DFT results

At the HSE06@PBE level, NaClF2 in R-3m, rhombohedral shows a calculated smallest valence-to-conduction band gap at the same k-point of 5.325 eV. At the PBE0 level, 4H-Si in P63/mmc (+2% biaxial strain in the (11-20) plane) shows a calculated smallest valence-to-conduction band gap at the same k-point of 2.554 eV. Experiment gives unstrained Si (Fd-3m) a smallest direct gap of 3.4 eV (300 K). At the PBEsol level, rock-salt KBr shows a calculated smallest valence-to-conduction band gap at the same k-point of 4.328 eV. Experimentally, it has a band gap of 7.4 eV. At the GW (G0W0 from PBE) level, InGaAlN3 in P3m1 (-2.25% biaxial strain in the (0001) plane) shows a calculated smallest valence-to-conduction band gap at the same k-point of 1.483 eV. According to HSE06@PBE, zinc-blende InP in F-43m has a calculated smallest valence-to-conduction band gap at the same k-point of 1.089 eV. Experiment gives InP (F-43m) a band gap of 1.3 eV (sphalerite). At the PBE+D3(BJ) level, BaCd2P2 in P-3m1, trigonal (at 6 GPa) shows a calculated smallest valence-to-conduction band gap at the same k-point of 1.133 eV. Measurements on BaCd2P2 (P-3m1) at ambient pressure find a band gap of 1.46 eV (powder, photoluminescence). At the PBE level, argutite (GeO2) (at 9 GPa) shows a calculated smallest valence-to-conduction band gap at the same k-point of 1.818 eV. When GeO2 (rutile, P42/mnm) at ambient pressure is measured, the band gap is 4.6 eV. According to PBE0@PBE, SrGa2ZrO6 in R32, rhombohedral has a calculated smallest valence-to-conduction band gap at the same k-point of 5.849 eV. At the optB88-vdW level, SnGe2Si3N8 in Pm, monoclinic (-2.4% biaxial strain in the (010) plane) shows a calculated smallest valence-to-conduction band gap at the same k-point of 2.547 eV. According to PBEsol, Ba2ZrTiO6 in Pmm2 has a calculated smallest valence-to-conduction band gap at the same k-point of 2.692 eV. At the PBEsol level, an isolated sheet of CdSnO2 (on the lattice of PbSnO2) shows a calculated smallest valence-to-conduction band gap at the same k-point of 1.265 eV. At the GW (G0W0 from PBE) level, HfGeO4 in Pmmn, orthorhombic shows a calculated smallest valence-to-conduction band gap at the same k-point of 2.484 eV. According to HSE06@PBE, W2S3Se in Pmn21, orthorhombic has a calculated smallest valence-to-conduction band gap at the same k-point of 1.946 eV. According to LDA, MoSSe in P3m1, trigonal has a calculated smallest valence-to-conduction band gap at the same k-point of 0.764 eV. At the LDA level, Ba3Sn2 in P43212 shows a calculated smallest valence-to-conduction band gap at the same k-point of 0.576 eV. According to PBEsol, ScInSi2O7 in C2, monoclinic (+2% biaxial strain in the (010) plane) has a calculated smallest valence-to-conduction band gap at the same k-point of 3.521 eV. At the HSE06@PBE level, Cd2ZnSe3 in Imm2, orthorhombic shows a calculated smallest valence-to-conduction band gap at the same k-point of 1.608 eV. As measured, Cd2ZnSe3 (alloy, P63mc) has a band gap of 1.99 eV (295 K, photoluminescence). At the HSE06@PBE level, a sheet of TlI (+2% biaxial strain in its plane) shows a calculated smallest valence-to-conduction band gap at the same k-point of 3.447 eV. At the SCAN level, In2CH2 in I-4m2 shows a calculated smallest valence-to-conduction band gap at the same k-point of 1.273 eV. At the r2SCAN level, TlAlSSe in R3m (remark: doubtful: the gap is so narrow that the bands may be crossed or inverted) shows a calculated smallest valence-to-conduction band gap at the same k-point of 1.448 eV. At the WC level, 4H-SiC in P63mc, hexagonal (at 15 GPa) shows a calculated smallest valence-to-conduction band gap at the same k-point of 3.299 eV. Experimentally, SiC (3C, F-43m) at ambient pressure has a smallest direct gap of 6.0 eV (298 K). At the HSE06 level, CaCdCo4O8 in F-43m shows a calculated smallest valence-to-conduction band gap at the same k-point of 3.670 eV. According to HSE06@PBE, GaAlO3 in Pmn21, orthorhombic (-0.5% biaxial strain in the (001) plane) has a calculated smallest valence-to-conduction band gap at the same k-point of 4.344 eV. As measured, GaAlO3 (alloy, R-3c) has a band gap of 6.45 eV (film, XPS energy-loss onset). At the PBE0 level, HfZr3O8 in I-42m, tetragonal shows a calculated smallest valence-to-conduction band gap at the same k-point of 6.646 eV. According to PBE0@PBE, Lu2Ge2O5 in P-3m1, trigonal has a calculated smallest valence-to-conduction band gap at the same k-point of 2.555 eV. At the HSEsol level, InScAl2Se6 in Cm, monoclinic shows a calculated smallest valence-to-conduction band gap at the same k-point of 1.858 eV. According to HSE06@PBE, As2STe2 in R3m, rhombohedral (on the lattice of Sb2STe2) has a calculated smallest valence-to-conduction band gap at the same k-point of 1.053 eV. At the HSE06@PBE level, rhombohedral SbI3 in R-3, rhombohedral (at 2 GPa) shows a calculated smallest valence-to-conduction band gap at the same k-point of 2.517 eV. Experimentally, SbI3 (R-3) at ambient pressure has a band gap of 2.2 eV. At the HSE06@PBE level, LuAlO3 in P63/mmc, hexagonal shows a calculated smallest valence-to-conduction band gap at the same k-point of 5.745 eV. According to PBE, CdInAlO4 in Imma, orthorhombic (+1.5% biaxial strain in the (001) plane) has a calculated smallest valence-to-conduction band gap at the same k-point of 1.352 eV. At the PBE+D3(BJ) level, WSTe in P-6m2, hexagonal (on the lattice of ReSTe) (remark: doubtful: the gap is so narrow that the bands may be crossed or inverted) shows a calculated smallest valence-to-conduction band gap at the same k-point of 0.234 eV. At the MS2 level, ZnHgSeTe in P3m1, trigonal (remark: doubtful: the gap is so narrow that the bands may be crossed or inverted) shows a calculated smallest valence-to-conduction band gap at the same k-point of 0.032 eV.